Simulation summary

r2SCAN run on NpMn2Si2 (I4/mmm) finished: net magnetization = 1.8 μ_B/atom
HSE06 run on monoclinic Ca2CrSbO6 (C2/m), magnetic ordering: 120° spiral finished: net magnetization = 0.0 μ_B/atom [measured: Ca2CrSbO6 (P21/c): saturation moment per atom 0.236 μB (powder, 5 K, magnetometry)]
r2SCAN run on cubic SrCu3Ge4O12 (Im-3), +2% (001) biaxial strain finished: net magnetization = 0.1 μ_B/atom
vdW-DF-cx run on tetragonal NpIr2Si2 (P4/nmm), uniaxial [001] strain of +0.75% (remark: not the ground state) finished: net magnetization = 0.7 μ_B/atom